Simulation summary

DFT (r2SCAN) gives ZnSnPAs (R3m) a lowest optical phonon at the zone centre (negative if imaginary) of 58.08 cm⁻¹, a mean lattice thermal conductivity at 300 K of 20.54 W/(m K), a lattice thermal conductivity across the c axis at 300 K of 25.83 W/(m K), a lattice thermal conductivity along the c axis at 300 K of 9.954 W/(m K) and a mean lattice thermal conductivity at 300 K with a single isotope of each element of 21.81 W/(m K). In the lab, ZnSnPAs (alloy, I-42d) shows a thermal conductivity of 2.3 W/(m K) (300 K, flash thermal diffusivity).

AM05 gives Mn3HgSe2Te2 (P3m1) (remark: not the ground state) an energy of formation of -0.1 eV/atom.